First-principles data

AsF4 (space group P1), at 3 GPa / HSE06+D3(BJ) / volume 13 Å³ per atom
Hf₆CNO (space group P312, trigonal) / MACE-MPA-0 (machine-learned potential) / volume 16 Å³ per atom
GaTeI (space group P1̄, triclinic) / rVV10 / volume 36 Å³ per atom
W2MoSiC4 (space group P3m1) / r2SCAN meta-GGA / volume 12 Å³ per atom
GeSi4 (space group C2/m) / DFT (PBEsol) / volume 21 Å³ per atom
SnGeO₄ (space group I4̄m2, tetragonal), (001)-plane biaxial strain: -1% / SCAN+rVV10 / volume 12 Å³ per atom
wurtzite zinc(II) sulfide (space group P6₃mc, hexagonal), (101̄0)-plane biaxial strain: +2% / DFT (PBEsol) / volume 20 Å³ per atom; vs measured: unstrained ZnS (P63mc): volume 19.81 Å³/atom (diffraction)
MgCd₃Zn₂Se₆ (space group P3m1, trigonal), (112̄0)-plane biaxial strain: +2.4% / PET-OMat-S (machine-learned potential) / volume 28 Å³ per atom
Ba₂YS₃ (space group P3̄m1, trigonal) / DFT-LDA / volume 26 Å³ per atom
cubic titanium(IV) sulfide (space group Fd3̄m, cubic) / PET-OMat-S (machine-learned potential) / volume 20 Å³ per atom; vs measured: TiS2 (C2/m): volume 39.12 Å³/atom (diffraction)
Zn₅S₄Te (space group P3m1, trigonal), ε_[11̄00] = -1%, uniaxial / r2SCAN meta-GGA / volume 21 Å³ per atom
LuWO₄ (space group P2/c, monoclinic), P = 10 GPa / DFT (PBEsol) / volume 11 Å³ per atom
CsNaIn₂Si₂ (space group P4mm, tetragonal) / HSE06 hybrid DFT / volume 31 Å³ per atom
FeGa (space group Cmcm, orthorhombic) / DFT (PBEsol) (remark: not the ground state) / volume 12 Å³ per atom; vs measured: FeGa (R-3m): volume 13.33 Å³/atom (diffraction)
ZnSc₂In (space group Pmmm, orthorhombic) / MS-B86bl / volume 21 Å³ per atom
InGa₄P₅ (space group I4̄m2, tetragonal) / PET-OMat-S+D3(BJ) (machine-learned potential) / volume 21 Å³ per atom